Computed values

[WC] LuPd2Sn (Fm-3m), +0.75% shear strain between [001] and [110]: density of states within about 0.2 eV of the Fermi level = 0.444 states/eV per atom, mean Fermi velocity = 5.734 10⁵ m/s
[HSE06] lanthanum indate (P63/mmc) (remark: without LO-TO splitting): top optical phonon = 641 cm⁻¹
[r2SCAN] zinc aluminum selenide (P-42m), under uniaxial strain of +1.5% in the [110] direction: static permittivity = 8.6
[PET-OMat-S (machine-learned potential)] stannite copper zinc germanium selenide (I-42m): volume = 22.5 Å³ per atom [measured: volume = 21.73 Å³/atom (diffraction)]
[HSE06] KRbLaAsSe4 (P2/m): theoretical smallest direct gap = 2.094 eV
[PET-OMAD-S+D3(BJ) (machine-learned potential)] 2H-SnS2 (P-3m1), -2% uniaxial strain along [1-100]: volume = 20.9 Å³ per atom
[HISS] Cs4RbCuO2Te (P4/mmm), +2.25% shear, axes [110] and [001]: theoretical band gap = 2.45 eV
[HSE06] Cd3Zn3S5Te (P3m1): theoretical smallest direct gap = 0.470 eV